Within HSE06@PBE, the (11-20) face of KBrF6 (space group R-3, No. 148) (d_slab = 7.6 Å) is found to have a computed smallest direct gap of 5.239 eV.

The (100) surface of orthorhombic PtSi (space group Pnma) (11.2 Å film) was studied in DFT (PBEsol), where its mean distance to the nearest neighbour equals 2.390 Å, its distance between the film's outermost nuclei equals 10.14 Å and its shortest distance between two atoms equals 2.343 Å.

The (010) face of TiRuO4 (space group Cmmm, No. 65) (d_slab = 13.3 Å) was studied in DFT (r2SCAN), where its density of states within about 0.2 eV of the Fermi level equals 0.314 states/eV per atom, its spin polarisation near the Fermi level equals -89.65 % and its largest spin moment on one atom equals 1.132 μB.

The (11-20) face of beta-MoB2 (space group R-3m, No. 166) (d_slab = 7.5 Å) was studied in DFT (PBE), where its surface energy equals 3.0 J/m2.

Within DFT (r2SCAN), the O_N defect (next to 1 Al and 3 Ga) in GaAlN2 (space group P3m1, No. 156) (sublattice concentration 1/18) (remark: doubtful: it includes the strain energy of another functional's geometry) is found to have a substitution energy of -0.2 eV.

The Ag_Ba defect in Ba2NbZrO6 (space group P4/mmm, No. 123) (sublattice concentration 1/8) was studied in DFT (PBE) (remark: doubtful: it includes the strain energy of another functional's geometry), where its substitution energy equals 4.7 eV.

Experimentally, WTe2 (Pmn21) has a work function of 4.9 eV ((001) face, laser ARPES). Within PBE+D3(BJ), a 2D sheet of Td-WTe2 (2-layer) is found to have a work function of 4.4 eV.

MnNiAs2O6 (space group R3m, No. 160) was studied in PET-OMat-S (machine-learned potential) (remark: doubtful: the cell and its end members may not have kept one structure), where its energy of mixing from MnAsO3 and NiAsO3 in the R3m structure equals -51.88 meV/atom.

Ga5AlN4P2 (space group Cm) was studied in DFT (PBE), where its lattice constant a equals 12.73 Å, its lattice constant b equals 3.423 Å, its lattice constant c equals 8.171 Å and its β of the conventional cell equals 106.0 °.

Within r2SCAN+D3(BJ)-ATM, the V_Sb^{×} defect (next to 2 Ga and 2 In) in InGa3Sb3As (space group Amm2, No. 38) (32 atoms/cell) (remark: doubtful) is found to have a net spin moment of the cell of 0.000 μB and a largest spin moment on one atom of 0.000 μB.

Within DFT (LDA), TiNbC2 (space group R-3m) is found to have a density of states within about 0.4 eV of the Fermi level of 0.324 states/eV per atom.

In experiments on YNbO4 (C2/c), the density is 5.52 g/cm³. Within DFT (PBEsol), YNbO4 (space group P21/c) is found to have a lattice constant a of 5.810 Å, a lattice constant b of 4.955 Å, a lattice constant c of 5.764 Å, a density of 5.253 g/cm³, a mean distance to the nearest neighbour of 2.004 Å and a β of the conventional cell of 110.5 °.

SnGe4SeTe4 (space group R3m, No. 160) was studied in HSE03, where its computed smallest direct gap equals 0.845 eV.

The (100) face of In2PAs (space group Pmn21, No. 31) (d_slab = 6.4 Å) was studied in WC, where its computed smallest direct gap equals 0.575 eV.

Within DFT (PBE), Ti2SiO6 (space group C2, No. 5) is found to have a highest zone-centre vibration of the computed cell of 1025 cm⁻¹ and an energy of mixing from SiO2 and TiO2 in the P3121 structure of 2.544 meV/atom.

Within PET-OMat-S+D3(BJ) (machine-learned potential), In2GaAl3Sb6 (space group C2, No. 5) is found to have a formation energy of 0.0 eV/atom.

The (110) face of HfTiN2 (space group P4/mmm, No. 123) (d_slab = 6.5 Å) was studied in DFT (r2SCAN) (remark: doubtful: it includes the strain energy of another functional's geometry), where its surface energy equals 1.5 J/m2.

A neutral Cd vacancy (site 2 of 6) in Cd6SSe5 (space group Cm) (24-atom cell, from the pure elements) was studied in r2SCAN+D3(BJ) (remark: doubtful: it includes the strain energy of another functional's geometry), where its formation energy equals 4.1 eV.

The (001) face of CoNiSi (space group Pnma, No. 62) (d_slab = 10.5 Å) was studied in DFT (PBEsol), where its work function equals 4.7 eV.

ZnCd3Se2S2 (space group Pm) was studied in PET-OMat-S (machine-learned potential), where its formation energy equals -0.6 eV/atom.

The (100) face of rutile GeO2 (d_slab = 11.0 Å) was studied in HSE06@PBE, where its electron affinity equals 5.8 eV.

Sn2PbGe3Si4 (space group Pm, No. 6) was studied in PET-MAD-S 1.6 (machine-learned potential), where its transverse speed of sound in a polycrystal equals 2.528 km/s and its elastic Debye temperature equals 283.6 K.

Mg2SnBr6 (space group C2/m, No. 12) was studied in PBE0@PBE, where its computed smallest direct gap equals 4.335 eV.

The (001) surface of BaPtAs (space group P213) (13.6 Å film) was studied in PET-OMat-S (machine-learned potential), where its surface energy equals 0.6 J/m2.